DFT results

VTe2 in P-3m1 by r2SCAN -> solar absorptance of a flat surface 53 %, daylight transmittance at a film thickness of 10 nm 40 %, Q_LSP (−ε′/ε″) at 633 nm 0.00, reflectivity at 633 nm 43 %, ⟨ε2^inter⟩ (λ = 800–2500 nm) 27.3, volume-normalized absorption cross-section of a small spherical particle in water, averaged over λ = 700–1350 nm 6.8 μm² per μm³
SnPd2Ba2 in Immm, orthorhombic by r2SCAN+rVV10 -> signed spin polarisation of the current (majority +, minority −) 0.00 %, rms Fermi velocity 5.15 10⁵ m/s, lowest plasma frequency ωp along any direction 1.64 eV, ρ0λ 20.6 10⁻¹⁶ Ω m², ρλ along the best axis 13.0 10⁻¹⁶ Ω m², ρλ along the worst axis 71.7 10⁻¹⁶ Ω m²
Al5MgO8 in F-43m, cubic by r2SCAN -> ΔHf -3.0 eV atom⁻¹
Nb3Ba2KO9 in P-3m1, trigonal by r2SCAN, for the best-conducting or the mean polarisation -> ħω_p of the lowest plasmon (most conductive polarisation or polarisation average) 1.94 eV
Ti2In2O7 in C2/m, monoclinic by r2SCAN -> κph,a (300 K, r2SCAN BTE) 6.52 W m-1 K-1, b-axis κl at T = 300 K obtained by solving the BTE with the r²SCAN functional 5.87 W m-1 K-1, lattice contribution to the c-axis thermal conductivity at 300 K from Boltzmann transport theory at the r2SCAN level 6.13 W m-1 K-1, cutoff MFP giving half of the total lattice thermal conductivity at 300 K by the BTE with the r2SCAN meta-GGA 47.1 nm, average LTC at 300 K excluding isotope scattering, from r2SCAN Boltzmann transport calculations 6.17 W m-1 K-1, r2SCAN BTE 4ph share of heat-carrying phonon scattering at T = 300 K 11.2 %
ordered ZnTe0.75Se0.25 in R3m, rhombohedral by G₀W₀@r2SCAN -> G0W0 onset of fast impact ionisation for electrons 7 eV, one-shot GW band gap adopted for the impact-ionization rate calculation 1.84 eV, G0W0 onset of fast hole-initiated impact ionisation 11.0 eV, one-shot GW lifetime of electrons 15 eV above the bottom of the conduction band 0.62 fs
Nb2CaO6 in Pc, monoclinic by r2SCAN+U -> crystallographic density Dx 4.52 g/cm^3, energy relative to competing phases 50 meV/atom; vs observed: Nb2CaO6 (Pbcn): density 4.72 g/cm³
Zr4AlN3 in P63/mmc, hexagonal by r2SCAN, with independent particles -> extinction coefficient κ of the film at a wavelength of 248 nm 1.36, film RI at 248 nm 2.25
M-TaYO4 by HSE06 -> ΔHf -3.4 eV atom⁻¹; vs observed: formation enthalpy -2067 kJ/mol, or -3.571 eV/atom (powder, 298 K, oxide melt solution calorimetry)
TiHg3S2F6 in P-3m1, trigonal by G₀W₀@r2SCAN -> G0W0 onset of fast impact ionisation for electrons 7.68 eV, one-shot GW band gap adopted for the impact-ionization rate calculation 4.75 eV, G0W0 onset of fast hole-initiated impact ionisation 6.2 eV, one-shot GW lifetime of electrons 15 eV above the bottom of the conduction band 1.07 fs
InNaTe2 in I4/mcm, tetragonal by r2SCAN+rVV10 -> crystallographic density Dx 5.28 g/cm^3, energy relative to competing phases -18 meV/atom, cohesive energy Ec 2.91 eV atom⁻¹
orthorhombic BaGe2 by r2SCAN, of the electrons alone, at long wavelengths -> birefringence magnitude 0.106, refractive index n 3.396
Al2Ti6C in P-3m1, trigonal by r2SCAN -> signed spin polarisation of the current (majority +, minority −) 0.00 %, lowest plasma frequency ωp along any direction 1.48 eV, maximum directional plasma frequency ωp,max 2.64 eV, ρ0λ 25.2 10⁻¹⁶ Ω m², ρλ along the best axis 15.6 10⁻¹⁶ Ω m², ρλ along the worst axis 36.5 10⁻¹⁶ Ω m²
ordered Sn0.75Si0.25O2 in Immm, orthorhombic by r2SCAN -> bulk modulus 220 GPa
breathing pyrochlore Cr4InCuS8 by Boltzmann equation in r2SCAN -> wave-like tunneling fraction of the lattice thermal conductivity at 300 K from the Boltzmann transport equation with r2SCAN 2.00 %, average frequency-normalised phonon linewidth at 300 K (Boltzmann transport, r2SCAN) 0.80 %
Pt2KS3 in R-3m, rhombohedral by r2SCAN -> crystallographic density Dx 6.27 g/cm^3, energy relative to competing phases -49 meV/atom, cohesive energy Ec 4.32 eV atom⁻¹; vs observed: Pt2KS3 (phase not stated): density 6.44 g/cm³ (288 K)
Fe2GdGe2 in I4/mmm, tetragonal by r2SCAN -> crystallographic density Dx 8.16 g/cm^3, energy relative to competing phases -24 meV/atom, cohesive energy Ec 4.67 eV atom⁻¹, total density of states (TDOS) at EF 0.34 per eV per atom
WMnPb2O6 in Fm-3m, cubic by r2SCAN+U (remark: with spin-orbit coupling) -> energy relative to competing phases 53 meV/atom
Bi3In3Y10 in P-62m, hexagonal by r2SCAN+rVV10, from the optical spectrum -> free-carrier plasma energy 1.44 eV
LaCuOTe in P4/nmm by HSE06 -> smallest HSE06 direct gap between the first and second conduction bands near the band edge (up to 5 eV) 0.46 eV, HSE06 DOS effective mass m*d (electron or hole, whichever is larger) 0.543 mₑ
MnPt2 in I41/amd, (116) surface by r2SCAN -> work function φ 5.0 eV
ReGe2 in C2/m, monoclinic by r2SCAN (remark: with spin-orbit coupling) -> energy relative to competing phases 55 meV/atom
Sc2SbS(110) slab in Pnma, orthorhombic by r2SCAN -> surface energy γ 1.0 J/m^2
Ir5MgSc6 in Immm, orthorhombic by r2SCAN -> mean atomic volume 17 Å³ per atom